When unstrained NaIn (Fd-3m) is measured, the volume is 24.63 Å³/atom (diffraction). We ran PBE on NaIn (#227) ((001) plane strained biaxially by +1.2%) and found that its mean atomic volume is 26 A^3/atom.
In experiments on Cd (P63/mmc) at ambient pressure, the volume is 21.59 Å³/atom (diffraction). We ran LDA on hcp cadmium (under an applied pressure of 4 GPa) and found that its mean atomic volume is 19 A^3/atom.